DFT-LDA predicts that hexagonal ZnSe has a volume of 22 Å³ per atom. As measured, ZnSe (P63mc) has a volume of 22.39 Å³/atom (diffraction). GGA-PBEsol predicts that LaCo₂B₂ (I4/mmm, No. 139) (biaxially strained by -0.8% in the (001) plane) has a volume of 13 Å³ per atom. r²SCAN predicts that hcp Mg has a volume of 22 Å³ per atom. Experiment gives Mg (P63/mmc) a volume of 23.24 Å³/atom (diffraction). GGA-PBEsol predicts that ordered Na₁.₅Li₀.₅ZnS₂ (Imm2, No. 44) (+1.6% uniaxial deformation along [100]) has a volume of 20 Å³ per atom. DFT-LDA gives PdBi (P6₃/mmc, No. 194) a volume of 21 Å³ per atom. Experimentally, it has a volume of 22.04 Å³/atom (diffraction). GGA-PBEsol predicts that FeAs (P6₃/mmc, No. 194) has a volume of 13 Å³ per atom. In the lab, FeAs (Pnma) shows a volume of 13.82 Å³/atom (diffraction). PET-MAD-S 1.6 (machine-learned potential) gives ordered In₀.₇₅Ga₀.₂₅N (Cm, No. 8) a volume of 14 Å³ per atom. GGA-PBE predicts that VTaSi₂ (Pmmm, No. 47) (at 5 GPa) has a volume of 14 Å³ per atom.